1. Mg₅Se₄S [Immm], neutral missing magnesium atom, site 2a at 0 0 0, Mg-rich: r²SCAN formation energy 4.73 eV
2. TiVGeC [P6₃/mmc], disordered solid solution: r²SCAN mean nearest neighbour distances (Ti–C) 2.11 Å, mean nearest neighbour distances (V–C) 2.05 Å
3. LiCa₇Ge₃H₃ [Pnma], missing germanium atom, site 4c at 0.39 0.25 0.42, in the growth that favours it most: r²SCAN with HSE06 band edges (remark: further charges may be stable) formation energy with Fermi level in mid gap 0.41 eV
4. Ba₂MnPd₃Sb₄(100) slab [P4̄m2], top layer BaMnPdSb₂, then BaPd₂Sb₂: r²SCAN+rVV10 work function 3.80 eV
5. fcc platinum: r²SCAN volume 15.3 Å³ per atom [experimental value: volume = 15.08 Å³/atom (diffraction)]
6. Y₃BiO₇ [P1̄], yttrium-on-bismuth antisite defect, site 1b at 0 0 0.5: r²SCAN with HSE06 band edges (remark: further charges may be stable) transition level above valence band (-1/-2) 1.07 eV, transition level below conduction band (-1/-2) 1.98 eV
7. Ca2Ta2O7 [Cmc21], (010) surface, ending in CaO over O: r²SCAN tensile surface stress averaged over directions 0.2 N/m
8. SrAu₂O₄(121) slab [I4₁/a], top layer O, then O and Sr, from the bulk band edges: HSE06 ionization potential 6.58 eV
9. B1 strontium monoselenide(110) slab, top layer half a plane of SrSe, then SrSe: r²SCAN+rVV10 outer atoms move out from slab middle (Sr) -0.21 Å, outer atoms move out from slab middle (Se) -0.04 Å
10. BaAgAsS3 [C2/m], (11-1) surface, ending in half a plane of S over As: r²SCAN+rVV10 calculated gap at face 1.37 eV
11. HgAl2Te4 [I-4], (100) surface, ending in Te over half a plane of Te and HgAl2, from the bulk band edges: r²SCAN+rVV10 ionization potential 5.99 eV
12. alpha-aluminum(III) oxide, missing oxygen atom: r²SCAN with HSE06 band edges emission width at 300 K (hole capture at charge 0) 0.88 eV